Simulation summary

* Nb4FeP [I422], (332) surface: DFT-r2SCAN surface energy per unit area 2.5 J/m²
* cesium metaphosphate [Pnma, orthorhombic]: DFT-HSE06 calculated smallest direct gap 6.59 eV, density 3.45 g/cm3, energy above the lowest-energy combination of other phases -65 meV atom⁻¹
* BeMgSi2As4 [I-4, tetragonal]: DFT-r2SCAN density 3.82 g/cm3, energy above the lowest-energy combination of other phases 47 meV atom⁻¹, E_coh 3.60 eV/atom
* strontium nickel tungstate [P21/c, monoclinic]: DFT-HSE06 calculated band gap 4.4 eV [observed: Sr2NiWO6 (I4/m): band gap = 3.17 eV (powder, diffuse reflectance)]